KCsO (F-43m), (111) biaxial strain, ε = +0.8% / DFT-LDA / V/N: 24 A^3/atom
Be (P63/mmc), -1.6% biaxial strain in the (0001) plane / DFT (PBE) / calculated band gap: 0.0 eV; vs measured: unstrained Be (P63/mmc): band gap = 0 eV (a metal, no gap)
GeSnO3 (Pm-3m) / PET-OMAD-S (machine-learned potential) / bulk modulus B: 168 GPa
Ga4TeSeS2 (P3m1), (0001) biaxial strain, ε = -0.8% / PBE+D3(BJ) / V/N: 24 A^3/atom